Formula	Space group	System	Method	Remark	Result	measured
Ba₂O₅I	C2	-	SevenNet-0 (machine-learned potential)	-	E_f -1.76 eV atom⁻¹	-
RbAs	Cmcm	-	HSE06 hybrid DFT	-	calculated bandgap 0.00 eV	-
B4 magnesium oxide	-	-	HSE06 hybrid DFT	-	V/N 11.8 Å^3/atom	MgO (Fm-3m): volume 9.34 Å³/atom (diffraction)
full-Heusler SnCo₂Mn	-	under +1.12% shear between [110] and [001]	r²SCAN+rVV10	-	net magnetic moment μ 1.30 μB per atom	unstrained SnCo2Mn (L2_1 Heusler, Fm-3m): saturation moment per atom 1.25 μB (magnetic measurements)
CdK₂Te₂	Ibam	-	DFT (PBEsol)	-	calculated smallest direct gap 1.838 eV	-
Sr2Ag	I4/mmm	on the lattice of Ba2Ag	WC	doubtful	density of electronic states g(E) within roughly 0.2 eV on either side of the Fermi level 1.047 states/eV per atom	-
CaZrTi2O7	C2	-	SOGGA	-	one-third of the trace of the high-frequency dielectric tensor 4.444; direction-averaged n(0) 2.108	-
Cu3Au-type Pt₃V	-	uniaxial ε_[111] = +2%, ε⊥ = 0	r2SCAN meta-GGA	-	mean nearest-neighbor separation 2.756 Å; shortest bond length from Pt to its first coordination sphere 2.756 Å; maximum distance from Pt to its first-shell neighbors 2.793 Å	-
PbSrBa₂Te₄	P2/m	-	vdW-DF-cx	-	E_f -1.54 eV atom⁻¹	-
Zn₂In	R3̄m	-	HSE12s	-	lowest optical phonon frequency at Γ (imaginary shown as negative) 109.0 cm-1	-
In₂Pt₂CdSc	P4̄m2	-	PET-OMAD-S (machine-learned potential)	-	E_f -0.59 eV atom⁻¹	-
SrCsSb	P4/nmm	-	DFT (PBEsol)	-	E_f -0.81 eV atom⁻¹	-